Simulation summary

When HfNi3 in P63/mmc is calculated with SevenNet-0 (machine-learned potential), the volume is 12.9 Å³ per atom.

We ran PET-OMAD-S (machine-learned potential) on PtCuAl3 in P3m1 and found that its volume is 15.3 Å³ per atom.

When BaSr2O3 in P-3m1 is calculated with rigid-ion Morse (force field), the volume is 18.2 Å³ per atom.

We ran SevenNet-l3i5 (machine-learned potential) on PtAg3Cu4 in Cm and found that its volume is 14.7 Å³ per atom.

We ran DFT (PBE) on cubic lithium sulfide and found that its volume is 15.5 Å³ per atom. As measured, Li2S (Fm-3m) has a volume of 15.62 Å³/atom (diffraction).

When CsRbNa2Be2F8 in P3 is calculated with MS2, the volume is 17.1 Å³ per atom.

When ScInGaAlO6 in R3 is calculated with MACE-MPA-0+D3(BJ) (machine-learned potential), the volume is 10.5 Å³ per atom.

We ran DFT (PBEsol) on Cu2O in Pn-3m and found that its volume is 12.8 Å³ per atom. As measured, it has a volume of 12.96 Å³/atom (diffraction).

We ran r2SCAN meta-GGA on Sn2SiC in R3m and found that its volume is 21.4 Å³ per atom.

When RuFe2Ni in P4/mmm is calculated with DFT (PBEsol), the volume is 11.5 Å³ per atom.

When YSc3InN5 in Imm2 is calculated with PET-OMAD-S (machine-learned potential), the volume is 12.1 Å³ per atom.

When Ga2ScAlO6 in Cm is calculated with SevenNet-l3i5 (machine-learned potential), the volume is 11.1 Å³ per atom.

We ran r2SCAN+rVV10 on ZrSnSe4 in C2/m and found that its volume is 26.2 Å³ per atom.

When Sc2InGaO6 in R3 is calculated with DFT (PBEsol), the volume is 11.3 Å³ per atom.

When ZrSiS (zirconium silicon sulfide) in P4/nmm is calculated with r2SCAN meta-GGA, the volume is 17.1 Å³ per atom. Experiment gives it a volume of 16.86 Å³/atom (diffraction).

When NaLiMnTa3O8 in R3m is calculated with DFT (PBEsol), the volume is 11.9 Å³ per atom.

We ran PET-OMat-S (machine-learned potential) on CuPt-type InGaP2 and found that its volume is 23.6 Å³ per atom.

We ran DFT (PBEsol) on Cs3CuS in P63/mmc and found that its volume is 50.6 Å³ per atom.

When Bi2SnGeO7 in Imma is calculated with SevenNet-l3i5+D3(BJ) (machine-learned potential), the volume is 13.0 Å³ per atom.

When CaAl2 in I41/amd is calculated with SevenNet-0 (machine-learned potential), the volume is 21.5 Å³ per atom. In the lab, CaAl2 (Fd-3m) shows a volume of 21.49 Å³/atom (diffraction).

When LuOF (lutetium oxyfluoride) in R-3m is calculated with DFT (PBEsol), the volume is 12.3 Å³ per atom.

When BaCaF2Cl2 in Imma is calculated with PET-MAD-S 1.6 (machine-learned potential), the volume is 20.9 Å³ per atom.

When Hf3TiO8 in I-42m is calculated with MACE-MPA-0 (machine-learned potential), the volume is 11.1 Å³ per atom.

When Ag2CuNiAu4Sn4 in C2/m is calculated with DFT (PBE), the volume is 19.8 Å³ per atom.

When MnCo in Pm-3m is calculated with PET-OMat-S (machine-learned potential), the volume is 11.6 Å³ per atom.

We ran DFT (PBEsol) on LiAg3 in Pm-3m and found that its volume is 15.9 Å³ per atom.

When ZnBi in Pbca is calculated with DFT-LDA, the volume is 25.3 Å³ per atom. Experiment gives ZnBi (P63mc) a volume of 33.44 Å³/atom (diffraction).

When cubic perovskite lead metastannate is calculated with MACE-MPA-0 (machine-learned potential), the volume is 14.0 Å³ per atom. In the lab, PbSnO3 (Fd-3m) shows a volume of 15.39 Å³/atom (diffraction).

When CrB-type ZrNi is calculated with DFT (PBE), the volume is 16.8 Å³ per atom. In the lab, it shows a volume of 16.65 Å³/atom (diffraction).

When Si8GeC5Sn2 in Cm is calculated with GFN1-xTB (tight binding), the volume is 15.7 Å³ per atom.

We ran DFT (PBEsol) on PdNiSi2 in P21/m and found that its volume is 13.2 Å³ per atom.

When YScTa2O8 in P1 is calculated with DFT (PBEsol), the volume is 11.3 Å³ per atom.